At the PET-OMat-S (machine-learned potential) level, bismuth chromite (space group R32) shows a Hill-averaged shear modulus G_H of 50.66 GPa, a Hill-averaged Young's modulus of 135.8 GPa, an elastic tensor component C11 of 229.2 GPa, an elastic tensor component C12 of 130.4 GPa, an elastic tensor component C13 of 107.2 GPa and an elastic tensor component C33 of 162.0 GPa.
At the PBEsol level, A15 Ti₃Pt shows a N(E) within ~0.2 eV of E_F of 1.218 states/eV per atom.
At the MACE-MPA-0 (machine-learned potential) level, Zr4Al2SbP (space group Pm) (+1.5% biaxial strain in the (001) plane) shows a volume per atom of 19.7 Å³/atom.
At the PET-OMAD-S (machine-learned potential) level, Al₂NP (space group P3m1) shows a compression modulus of 112 GPa.
At the r2SCAN+rVV10 level, TiS2 (space group P-3m1) shows a volume per atom of 19.2 Å³/atom. Experimentally, it has a volume of 19.14 Å³/atom (diffraction).
At the PET-OMAD-S (machine-learned potential) level, Cd4Se2STe (space group Pmm2) (+3% uniaxial strain along [100]) shows a volume per atom of 28.8 Å³/atom.
At the PBEsol level, wurtzite boron monophosphide shows a ΔE relative to the ZB phase of 9.59 meV/atom.
According to rev-vdW-DF2, α-germanium monoselenide (-1.6% equibiaxial strain in (100)) has a distance from selenium to the furthest atom in its first coordination sphere of 2.596 Å and a lattice strain Δd/d_0 of the (100) planes of 0.578 %.
At the PBE level, smithsonite (zinc(II) carbonate) (space group R3̄c) shows an average electron effective mass of 0.65 m_e.
At the PBE level, PbSi₃C₄ (space group P3m1) (remark: doubtful) shows a static relative permittivity of 12.9.
At the LDA level, CoZn₃O₄ (space group Pm) (remark: doubtful: it includes the strain energy of another functional's geometry) shows an E_form of -1.48 eV per atom.
At the r2SCAN level, L12 Pt₃Mn shows a volume per atom of 14.9 Å³/atom. As measured, it has a volume of 14.80 Å³/atom (diffraction).
According to PBE, ZrTiN2O (space group Cm) (+0.8% uniaxial strain along [100]) has a calculated band gap of 1.26 eV.
At the LDA level, delafossite copper(I) aluminate (space group R3̄m) shows a calculated band gap of 1.81 eV.
At the PBE level, ordered AlAs₀.₅Sb₀.₅ (space group F4̄3m) (-1% equibiaxial strain in (001)) shows a calculated band gap of 0.49 eV.
According to LAK, Ti₃CN₂ (space group Immm) (remark: doubtful: it includes the strain energy of another functional's geometry) has an E_form of -1.57 eV per atom.
According to PET-MAD-S 1.6 (machine-learned potential), NbP (space group P-6m2) (-0.75% biaxial strain in the (0001) plane) has a volume per atom of 15.8 Å³/atom.
At the PBE+D3(BJ) level, 1T-platinum(IV) selenide (space group P3̄m1) shows a compression modulus of 71 GPa.
At the MACE-MPA-0 (machine-learned potential) level, Pd₅NiGe₃ (space group Amm2) (+1.2% axial strain in the [010] direction) shows an elastic strain energy of 0.692 meV/atom and a uniaxial stress σ (positive in tension) of 1.210 GPa.
According to r2SCAN, Cs2RbBiF6 (space group Fm-3m) has a frequency of the lowest Γ-point optical mode (negative values denote imaginary frequencies) of -79.69 cm-1.
According to r2SCAN, As₂Sb₂SeTe₅ (space group Pm) (+1% (001) biaxial strain, out-of-plane dimension fixed) (remark: doubtful: the k-points may have missed a band edge, or a crossing of bands) has a calculated band gap of 0.25 eV.
At the PBE level, YScGaN₃ (space group P3m1) (constrained to the YScInN₃ lattice) shows an average electron effective mass of 0.41 m_e.
According to PBE, Ta₄WZr₂C₇ (space group Cm) (constrained to the Ta₄WTi₂C₇ lattice) has a N(E) within ~0.4 eV of E_F of 0.288 states/eV per atom.
According to r2SCAN, SrVN₂ (space group P4/nmm) (under 20 GPa pressure) has a volume per atom of 12.2 Å³/atom.
According to PBEsol, ordered Ta₀.₅Nb₀.₅P₂ (space group Cm) has a shortest center-to-vertex distance in the Nb coordination polyhedron of 2.554 Å and a distance from niobium to the furthest atom in its first coordination sphere of 3.246 Å.
According to PBEsol, nickel (space group I4/mmm) has a N(E) within ~0.2 eV of E_F of 1.412 states/eV per atom, an average electron speed at the Fermi level of 3.161 10⁵ m/s, a spin polarization near the Fermi level of -68.09 % and a highest spin magnetic moment among all atomic sites of 0.595 μ_B. As measured, Ni (Fm-3m) has an ordered moment of 0.62 μB (for Ni, neutron scattering).
According to PBEsol, wurtzite CdTe (space group P63mc) (+1% uniaxial strain along [1-100]) has an average electron effective mass of 0.06 m_e. In the lab, unstrained CdTe (zincblende, F-43m) shows an electron mass of 0.11 m_e (300 K).
At the RPBE level, lonsdaleite germanium (initially hexagonal diamond) shows a compression modulus of 55 GPa. As measured, Ge (4-coordinated, Fd-3m) has a bulk modulus of 75 GPa.
At the PBEsol level, MnPdF₄ (space group Cmmm) (AFM stacking of FM (001) layers) shows a N(E) within ~0.4 eV of E_F of 0.688 states/eV per atom, a highest spin magnetic moment among all atomic sites of 3.256 μ_B and an E − E_FM (FM-initialized reference) of 318.9 meV per Mn atom.
According to rev-vdW-DF2, ordered W₀.₅Mo₀.₅Te₂ (space group C2/m) (-0.75% axial strain in the [010] direction) has a calculated smallest direct gap of 0.940 eV.
At the PBEsol level, hcp cobalt metal shows a magnetic moment of 1.57 μ_B/atom. Measurements on Co (P63/mmc) find a saturation moment per atom of 1.7 μB (hcp).
According to PBE, zinc metal (space group Fmmm) (remark: doubtful) has an average electron speed at the Fermi level of 15.38 10⁵ m/s.